Calculations on Li5Si (P6/mmm) with r2SCAN yield a magnetic moment of 0.00 μB/atom. With r2SCAN, we obtain for CuThNSe (P4/nmm, No. 129) a density of 8.91 g/cm³, an energy above competing phases of -14 meV/atom and a cohesive energy of 5.74 eV/atom. With rev-vdW-DF2, we obtain for Ga2HTe2Cl (Cm, No. 8) a density of 4.34 g/cm³. With HSE06, we obtain for Cs2PtI6 (I4mm, No. 107) a theoretical band gap of 0.82 eV. Measurements on Cs2PtI6 (Fm-3m) find an optical gap of 1.3 eV (powder, UV-vis-NIR with integrating sphere). With PBE+D3, we obtain for TaNbO5 (Cm, No. 8) a density of 5.98 g/cm³. With r2SCAN, we obtain for Co3ScO6 (C2/m) a density of 5.33 g/cm³, an energy above competing phases of 37 meV/atom and a cohesive energy of 5.45 eV/atom. With r2SCAN, we obtain for LiAlF4 (F-43m, No. 216) a density of 1.36 g/cm³, an energy above competing phases of 128 meV/atom and a cohesive energy of 4.97 eV/atom. Calculations on Rb2Pt3S4 (Fmmm, No. 69) with r2SCAN yield a formation energy of -0.86 eV/atom. With r2SCAN+rVV10, we obtain for LuRh2 Laves phase a theoretical band gap of 0.00 eV. Measurements on it find a band gap of 0 eV (Laves, a metal, no gap). With HSE06, we obtain for half-Heusler LiZnAs (F-43m) a theoretical least direct gap of 1.52 eV, a density of 4.68 g/cm³ and an energy above competing phases of -118 meV/atom. In the lab, it shows a band gap of 1.5 eV (direct) and a density of 4.58 g/cm³ (zincblende). With r2SCAN, we obtain for SrGa2HBr5 (P212121) (window: 120 400) a strongest Raman line between 120 and 400 cm⁻¹ of 171 cm⁻¹, a scattering efficiency of the strongest Raman line between 120 and 400 cm⁻¹ of 291.9 10⁻⁹ per cm and steradian, a scattering efficiency of all the Raman lines between 120 and 400 cm⁻¹, longitudinal ones aside of 479.0 10⁻⁹ per cm and steradian, a share of the strongest Raman line between 120 and 400 cm⁻¹ in the spectrum's area of 28 % and a highest vibration at Γ, without the longitudinal shift of 1962 cm⁻¹. With r2SCAN, we obtain for Ca3NH3 (Pm-3m, No. 221) a volume of 16.2 Å³/atom. With PBEsol, we obtain for SrSn (Cmcm) a logarithmic mean energy of the phonons that couple of 10.1 meV and a product of λ and the phonons' mean square energy of 36 meV². With a calculation of effective masses (r2SCAN on HSE06's structure, without spin-orbit coupling), we obtain for cubic perovskite LaGaO3 a mean hole mass of 1.55 mₑ, a density-of-states mass of the electrons of 1.00 mₑ, an electron mass in the lightest direction of 0.65 mₑ, an electron mass in the heaviest direction of 0.65 mₑ, an electrons' distance to the next band at their edge of 0.00 eV and a density-of-states mass of the holes of 13.18 mₑ. Calculations on SrAcSn2O6 (Imm2, No. 44) with PBE yield a volume of 14.9 Å³/atom. With PBEsol with the coupling to phonons, we obtain for CaRhH3 (Pm-3m, No. 221) a Sommerfeld coefficient γ of 2.36 mJ/(mol K²). With an independent-particle absorption spectrum (r2SCAN+rVV10, shifted to HSE06's gap), we obtain for β-SnF2 (remark: on HSE06's gap) a Abbe number of 20.6 and an absorption coefficient at 240 nm of 43.02 per μm. Calculations on Cd2B2O5 (P-1, No. 2) with r2SCAN yield a density of 5.14 g/cm³, an energy above competing phases of -3 meV/atom and a cohesive energy of 5.25 eV/atom. With HSE06, we obtain for Rb2AsCl5 (I4mm, No. 107) a theoretical least direct gap of 4.35 eV. Calculations on Ca2AgGa (Fm-3m, No. 225) with PBE yield a volume of 25.3 Å³/atom. Calculations on NaZn2ScS4 (Pmn21, No. 31) with r2SCAN yield a density of 2.98 g/cm³, an energy above competing phases of 167 meV/atom and a cohesive energy of 3.82 eV/atom. With r2SCAN, we obtain for LaZnGaO4 (I-4) a volume of 13.9 Å³/atom. Calculations on CaSnO3 (R-3) with HSE06 yield a theoretical least direct gap of 5.13 eV. Calculations on CaSnP2S6 (P21, No. 4) with HSE06 yield a theoretical band gap of 2.85 eV. With HSE06, we obtain for BN (P63mc) a theoretical least direct gap of 5.37 eV. Measurements on BN (hexagonal layered, P63/mmc) find a smallest direct gap of 6.36 eV (film, 300 K, photocurrent excitation spectroscopy). Calculations on Ca4Sb3 (I-43d) with r2SCAN yield a density of 4.11 g/cm³, a cohesive energy of 3.46 eV/atom and a states at Fermi level of 0.75 per eV per atom. Calculations on Ti2AlO (P63/mmc) with PBEsol with the coupling to phonons yield a Sommerfeld coefficient γ of 10.66 mJ/(mol K²). With r2SCAN with spin-orbit coupling, we obtain for shandite-type Pd3Tl2S2 a band gap by r2SCAN with spin-orbit coupling of 0.00 eV and a topological band gap by r2SCAN of 0.00 eV. Calculations on YP12I3 (P21/m, No. 11) with HSE06 yield a theoretical least direct gap of 0.49 eV. With r2SCAN, we obtain for Ca3Rh2O6 (C2/m, No. 12) a formation energy of -2.18 eV/atom. Calculations on PbZnTe2 (P3m1, No. 156) with r2SCAN yield an electronic permittivity of 11.20. With r2SCAN, we obtain for Pt4Zn5Ge3 (P-43m) a logarithmic mean energy of the phonons that couple of 6.5 meV, a London penetration depth without defects in r2SCAN of 43 nm, a coherence length without defects in r2SCAN of 160 nm, a spread of the superconducting gap over the Fermi surface in r2SCAN of 24 % and a product of λ and the phonons' mean square energy in r2SCAN of 110 meV².